First-principles data

1. Hf₃ZrO₈ (hafnium zirconium oxide) (C2/c, no. 15): DFT (PBEsol) mean atomic volume 10.9 Å3/atom
2. Heusler TiCo2Sn (Fm-3m): DFT (PBE) mean atomic volume 14.1 Å3/atom [observed: volume 13.91 Å³/atom (diffraction)]
3. Ag-Cu-Ni-Sn compound AgCuNiSn (Pmm2, no. 25), uniaxial [001] strain of -3%: DFT (PBE) mean atomic volume 15.5 Å3/atom
4. Ni2GeSi (P21/m): DFT (PBEsol) mean atomic volume 12.5 Å3/atom
5. Co-Ti compound CoTi (P3̄m1, no. 164): MACE-MPA-0 (machine-learned potential) mean atomic volume 13.7 Å3/atom
6. LaSc₂SbO₆ (R32, no. 155): MACE-MPA-0 (machine-learned potential) mean atomic volume 13.4 Å3/atom
7. Mn₂Ni₂N (manganese nickel nitride) (Cmmm, no. 65): DFT (PBEsol) mean atomic volume 10.2 Å3/atom
8. Mg₃Zn₃S₅Te (P3m1, no. 156): PET-OMAD-S (machine-learned potential) mean atomic volume 22.3 Å3/atom
9. Ge₂Si₃ (Cm, no. 8): DFT (PBEsol) mean atomic volume 21.0 Å3/atom
10. YbPbS2 (R-3m): DFT (PBEsol) mean atomic volume 23.7 Å3/atom
11. epsilon-tantalum nitride (P6̄2m, no. 189), +0.75% (101̄0) biaxial strain: PET-OMat-S (machine-learned potential) mean atomic volume 11.7 Å3/atom [observed: unstrained TaN (P-62m): volume 11.34 Å³/atom (diffraction)]
12. YGaN₂ (yttrium gallium nitride) (R3̄m, no. 166): DFT (PBE) mean atomic volume 12.3 Å3/atom
13. Ga₂AlSb₂As (P3m1, no. 156): PET-OMat-S (machine-learned potential) mean atomic volume 27.8 Å3/atom
14. Ba₂LaNbS₆ (barium lanthanum niobium sulfide) (C2/m, no. 12), +1.6% (001) biaxial strain: PET-OMAD-S (machine-learned potential) mean atomic volume 26.5 Å3/atom
15. Ta₂WMoC₄ (tantalum tungsten molybdenum carbide) (Amm2, no. 38): PET-OMat-S (machine-learned potential) mean atomic volume 11.0 Å3/atom
16. Ta-Al compound TaAl (P4/mmm, no. 123), uniaxial [001] strain of +2%: DFT (PBEsol) mean atomic volume 16.5 Å3/atom
17. Pt2Ni2SiGe3 (Pm), -1.5% biaxial strain in the (001) plane: DFT (PBE) mean atomic volume 14.9 Å3/atom
18. GeHfO4 (F-43m): DFT (PBEsol) mean atomic volume 25.7 Å3/atom [observed: GeHfO4 (I41/a): volume 10.34 Å³/atom (diffraction)]
19. L12 Pd₃Au (Pm3̄m, no. 221): PET-OMAD-S (machine-learned potential) mean atomic volume 15.1 Å3/atom
20. Ni4GeSi3 (Pm), +1.5% biaxial strain in the (001) plane: GFN1-xTB (tight binding) (remark: doubtful: it relaxed to a cell whose proportions differ from the given one's by over 8%) mean atomic volume 14.0 Å3/atom
21. GaAlAs₂ (gallium aluminum arsenide) (P3m1, no. 156), under 2 GPa: PBE+D3(BJ) mean atomic volume 22.4 Å3/atom
22. Ru7Pt (P4/mmm): PET-OMat-S (machine-learned potential) mean atomic volume 14.5 Å3/atom
23. MoAsF (R3m, no. 160), uniaxial [11̄00] strain of +0.75%: rVV10 mean atomic volume 16.8 Å3/atom
24. Ge₃Si (R3̄m, no. 166): GFN1-xTB (tight binding) mean atomic volume 23.7 Å3/atom